DFT results

We ran DFT-PBE on BeCd3S2Se2 (space group P3m1, trigonal) and found that its softest optical mode frequency at q = 0 (negative if unstable) is 33.67 cm^-1.
As measured, unstrained Y2Si2O7 (C2/m) has a volume of 12.92 Å³/atom (280 K, diffraction). We ran DFT-PBEsol on beta-Y2Si2O7 (space group C2/m) (+0.75% biaxial strain in the (100) plane) and found that its V/N is 13.1 Å³/atom.
When AlSbO4 (aluminum antimonate) (space group P3121, trigonal) is calculated with MACE-MPA-0+D3(BJ) (machine-learned potential), the V/N is 14.8 Å³/atom.
When AgBr2Cu (space group R3m, rhombohedral) is calculated with DFT-PBE, the average electron effective mass is 0.14 m_e.